Computed values

- Sc-In compound Sc$_{3}$In, (111) film, roughly 8 Å in thickness, outermost In sites occupied by Cd: DFT-LDA calculated E$_{g}$ 0.00 eV
- tungsten trisulphide (WS$_{3}$) (space group P4/ncc), sheet, 2-layer: HSE06@PBE calculated E$_{g}$ 1.58 eV
- orthorhombic germanium(II) sulfide, sheet, 1-layer: HSE06@PBE calculated E$_{g}$ 2.29 eV; vs observed: GeS (Pnma): band gap 1.6 eV (nanostructure, 60 layers, absorption edge)
- NiAs-type PtSn (space group P63/mmc), (10-10) surface, 7.1 Å film: WC calculated E$_{g}$ 0.00 eV; vs observed: bulk PtSn (B8_1, P63/mmc): band gap 0 eV (a metal, no gap)
- hafnium titanium sulfide (HfTiS$_{4}$) (space group P2/m), sheet, 2-layer: HSE03 calculated E$_{g}$ 1.01 eV
- strontium hafnium tin oxide (Sr$_{2}$HfSnO$_{6}$) (space group I4/m), (100)-oriented surface, film 5.8 angstroms in thickness: HSE calculated E$_{g}$ 4.29 eV
- SnP, (100) film, about 12 Å thick: rev-vdW-DF2 calculated E$_{g}$ 0.00 eV
- TaPO$_{5}$, (100) film, approximately 10 Å thick, indexed in the ordered unit cell, with S on the outermost O sites: GGA-PBE calculated E$_{g}$ 1.31 eV